{"compound": "MgB2F8", "space_group": "P-3m1", "method": "r2SCAN+D3(BJ)", "remark": "doubtful: it includes the strain energy of another functional's geometry", "ΔEf [eV per atom]": -3.27}
{"compound": "La3Ag3Si2Ge", "space_group": "P-6", "method": "PET-OMAD-S (machine-learned potential)", "average volume per atom [Å^3/atom]": 21.9}
{"compound": "barium monoferrite (BaFe2S4)", "space_group": "I4/m", "system": "-1% uniaxial strain along [100]", "method": "PBE", "magnetic moment per atom [μB per atom]": 0.00}
{"compound": "NiFe", "space_group": "P4mm", "method": "PBE", "average volume per atom [Å^3/atom]": 11.3, "experiment": "NiFe (P4/mmm): volume = 11.49 Å³/atom (diffraction)"}
{"compound": "CdI2-type HfS2", "system": "+3% (0001) biaxial strain", "method": "CHGNet 0.3.0+D3(BJ) (machine-learned potential)", "average volume per atom [Å^3/atom]": 22.6}
{"compound": "tetragonal HfO2", "method": "HSE06", "calculated band gap Eg [eV]": 6.33, "experiment": "HfO2 (monoclinic, P21/c): band gap = 5.7 eV"}
{"compound": "cubic LaAlO3", "space_group": "Pm-3m", "method": "PET-OMat-S (machine-learned potential)", "Debye temperature derived from elastic moduli [K]": 656.4}
{"compound": "C", "space_group": "Fd-3m", "method": "revTPSS", "average volume per atom [Å^3/atom]": 5.6, "experiment": "volume = 5.67 Å³/atom (313 K, diffraction)"}
{"compound": "IrNi", "space_group": "P4/mmm", "method": "r2SCAN", "average volume per atom [Å^3/atom]": 12.5}
{"compound": "KAlTe2", "space_group": "I4/mcm", "system": "+1% biaxial strain in the (001) plane", "method": "PBE0", "calculated min. direct gap [eV]": 3.152}
{"compound": "In2GaSb3", "space_group": "P3m1", "system": "-3% [0001] uniaxial strain", "method": "SevenNet-l3i5 (machine-learned potential)", "average volume per atom [Å^3/atom]": 34.0}
{"compound": "MoSSe", "space_group": "P3m1", "method": "PET-OMAD-S+D3(BJ) (machine-learned potential)", "average volume per atom [Å^3/atom]": 17.4}
{"compound": "PbTiO2Te", "space_group": "P4/mmm", "method": "PBEsol", "ΔEf [eV per atom]": -1.29}
{"compound": "Ga2Al3P2As3", "space_group": "R3m", "system": "+2% [1-100] uniaxial strain", "method": "PBEsol", "average volume per atom [Å^3/atom]": 22.0}
{"compound": "PtNi3GeSi3", "space_group": "Pm", "system": "+1.5% biaxial strain in the (001) plane", "method": "PBE", "N(E) within ~0.2 eV of EF [states/eV per atom]": 0.285, "energy difference ΔE with respect to the unstrained lattice [meV/atom]": 4.533, "mean in-plane stress (negative in compression) [GPa]": 3.459}
{"compound": "Cr3FeCo3B7", "space_group": "Cmcm", "method": "PBE", "average volume per atom [Å^3/atom]": 8.3}